Computed values

| compound | space group | case | functional | remark | V/N [Å3/atom] | measured |
|---|---|---|---|---|---|---|
| Cd2Hg2STe3 | P3m1 | - | LDA | - | 31.1 | - |
| W3Pt | Pm-3n | - | TM | - | 15.6 | - |
| chalcopyrite silver indium telluride | - | at 4 GPa | PBEsol | - | 30.6 | AgInTe2 (I-42d) at ambient pressure: volume 33.02 Å³/atom (diffraction) |
| corundum-type gallium oxide | - | - | GFN1-xTB (tight binding) | - | 10.4 | Ga2O3 (C2/m): volume 10.44 Å³/atom (273 K, diffraction) |
| MgTiN2 | I41/amd, tetragonal | - | PBEsol | - | 9.6 | - |
| Au2Ag2Ga | P4/mbm, tetragonal | uniaxial strain ε = -3% along [110] | MACE-MPA-0 (machine-learned potential) | - | 19.2 | - |
| NaBeAs | P63/mmc, hexagonal | - | PBEsol | - | 18.5 | volume 18.85 Å³/atom (diffraction) |
| Al6Si5 | R-3c, rhombohedral | - | HSE06 | - | 19.1 | - |
| Y2CoWO6 | R-3, rhombohedral | - | PET-OMat-S (machine-learned potential) | - | 12.6 | - |
| K2NiF4-type barium orthostannate | - | uniaxial strain ε = +1% along [110] | HSE06 | - | 16.4 | unstrained Ba2SnO4 (I4/mmm): volume 16.17 Å³/atom (diffraction) |
| Ti2W3Ni | C2, monoclinic | at 4 GPa | MACE-MPA-0 (machine-learned potential) | doubtful | 15.2 | - |
| C4H5N3O2 | P1, triclinic | at 6 GPa | r2SCAN+D4 | - | 7.6 | C4H5N3O2 (P1) at ambient pressure: volume 9.69 Å³/atom (105 K, diffraction) |